formula & space group & case & experiment & theory & remark & result \\
\hline
ordered In$_{0.5}$Al$_{0.25}$Ga$_{0.25}$P$_{0.75}$As$_{0.25}$ & Amm2 & - & - & MACE-MPA-0 (machine-learned potential) & - & highest phonon frequency at q = 0 for the cell used in the calculation 391.4 cm^-1; mixing energy relative to In$_2$Ga$_2$P$_3$As and In$_2$Al$_2$P$_3$As in the Amm2 structure 6.750 meV atom⁻¹ \\
InAl3O6 & Cm & - & - & SevenNet-0 (machine-learned potential) & - & bulk modulus K 154 GPa \\
Ni-Pt compound NiPt & R-3m & (11-20) surface, 8.0 Å film & - & DFT (PBEsol) & - & density of states N(E) averaged over approximately E$_F$ ± 0.2 eV 1.685 states/eV per atom; DOS spin polarization near E$_F$ -57.66 %; highest spin moment of any atom 0.896 μ_B \\
titanium monocarbide & P6$_3$/mmc & C-site P, 1 in 16 & - & DFT (PBE) & - & unit cell dimension a 3.654 Å; lattice parameter c 4.326 Å; average distance from the impurity site to the 5 nearest atoms 2.295 Å; change in cell volume per atom 3.161 % \\
InSbSeTe$_2$ & R3m & nanosheet, 1 layer & - & PBE+D3(BJ) & - & theoretical E$_g$^dir 0.849 eV \\
SrCu$_2$Sb$_2$ (strontium copper antimonide) & P4/nmm & (100) surface, 9.0 Å film & - & optB88-vdW & - & density of states N(E) averaged over approximately E$_F$ ± 0.2 eV 0.425 states/eV per atom \\
zircon-type ZrSiO$_4$ & - & - & volume 10.94 Å³/atom (diffraction) & DFT (PBEsol) & - & cell volume per atom 10.9 Å^3/atom \\
rock-salt TiN & Fm-3m & In substituting for Ti, 1 in 16 & - & DFT (PBEsol) & - & unit cell dimension a 4.240 Å; average distance from the impurity site to the 6 nearest atoms 2.188 Å; change in cell volume per atom 2.444 % \\
Mn-Co-Ni compound Mn$_2$CoNi & P4/mmm & (110) surface, 6.1 Å film & - & BLYP & - & density of states N(E) averaged over approximately E$_F$ ± 0.2 eV 1.121 states/eV per atom; DOS spin polarization near E$_F$ 23.60 %; highest spin moment of any atom 3.446 μ_B \\
WP2 & C2/m & - & - & DFT (PBEsol) & - & density of states N(E) averaged over approximately E$_F$ ± 0.2 eV 0.273 states/eV per atom \\
LiScO2 & P41212 & - & - & r2SCAN meta-GGA & - & cell volume per atom 12.9 Å^3/atom \\
Nb$_4$C$_5$ (niobium carbide) & I4/m & - & - & DFT (PBEsol) & - & ρ 6.721 g/cm3; nearest-neighbor distance averaged over all atoms 2.150 Å; unit cell dimension a 6.987 Å; lattice parameter c 4.370 Å; mean bond length at the C site for 4-fold coordination 2.186 Å \\
alpha-gallia & - & - & smallest direct gap 5.32 eV (corundum) & HSE06@PBE & - & theoretical E$_g$^dir 4.663 eV \\
PtS$_2$Se$_2$Sn & C2/m & - & - & vdW-DF2 & - & E$_f$ -0.43 eV per atom \\
GaAl3PSb2As & Pm & - & - & PW91 & doubtful: it includes the strain energy of another functional's geometry & mixing energy relative to GaAl$_3$PSb$_3$ and GaAl$_3$PAs$_3$ in the Amm2 structure 20.97 meV atom⁻¹ \\
alpha-quartz silicon dioxide & - & - & band gap 8.9 eV (hexagonal, direct) & HSE06@PBE & - & theoretical E$_{gap}$ 7.53 eV \\